CdTeMoO6 (P-421m) | HSE06@PBE | calculated direct band gap 4.717 eV [measured: band gap 3.59 eV (tetragonal)]
In$_2$AlGaSe$_6$ (R3) | DFT (PBEsol) (remark: doubtful) | density of electronic states g(E) within roughly 0.2 eV on either side of the Fermi level 0.015 states/eV per atom
TiRe$_7$ (P2/m) | SevenNet-0 (machine-learned potential) | cell volume per atom 15 Å3/atom
ordered W$_{0.5}$Mo$_{0.5}$O$_3$ (Imma), -0.5% biaxial strain in the (100) plane | DFT (r2SCAN) | cell volume per atom 14 Å3/atom
ScPb$_2$SbO$_6$ (P4/mmm), at 2 GPa | DFT (PBE) | calculated direct band gap 2.225 eV
PtCoSTe (R3m) | rev-vdW-DF2 | cell volume per atom 20 Å3/atom
B20 CoSi (P213) | PET-OMat-S (machine-learned potential) (remark: without LO-TO splitting) | highest phonon wavenumber at q = 0 (without LO–TO splitting) 427 cm⁻¹ [measured: highest zone-centre phonon 423.4 cm⁻¹ (B20 cubic, single crystal, 40 K, inelastic neutron scattering)]
hexagonal diamond Si (P63/mmc), +2.4% uniaxial strain along [1-100], other dimensions held | DFT (PBE) | wavenumber of the lowest-lying optical phonon at the Brillouin zone centre (negative if imaginary) 102.7 cm⁻¹